Calculations on NaCu2 (space group P6/mmm) with r2SCAN meta-GGA yield a volume of 18.1 Å³/atom.
With SevenNet-l3i5 (machine-learned potential), we obtain for rhombohedral RbS<sub>2</sub>Y (space group R-3m, #166) (+1.6% biaxial strain in the (0001) plane) a volume of 28.4 Å³/atom. When unstrained RbS2Y (R-3m) is measured, the volume is 26.95 Å³/atom (302 K, diffraction).
Calculations on zinc-blende ZnS (space group F-43m) with Stillinger-Weber (force field) yield a volume of 19.7 Å³/atom. Experimentally, ZnS (F-43m) has a volume of 19.84 Å³/atom (diffraction).
With PET-OMat-S (machine-learned potential), we obtain for cubic AgMo<sub>3</sub> (space group Pm-3n, #223) a volume of 16.0 Å³/atom.
Calculations on tetragonal BrClRb<sub>2</sub> (space group P4/mmm, #123) with DFT (PBEsol) yield a volume of 37.7 Å³/atom.
With r2SCAN meta-GGA, we obtain for HfWC (space group P3m1) a volume of 14.0 Å³/atom.
Calculations on NiAs-type titanium monosulphide with r2SCAN meta-GGA yield a volume of 14.9 Å³/atom. When it is measured, the volume is 15.18 Å³/atom (diffraction).
With DFT (PBEsol), we obtain for geikielite (MgTiO3) (space group R-3) (at 7.5 GPa) a volume of 9.8 Å³/atom. Experimentally, MgTiO3 (R-3) at ambient pressure has a volume of 10.25 Å³/atom (diffraction).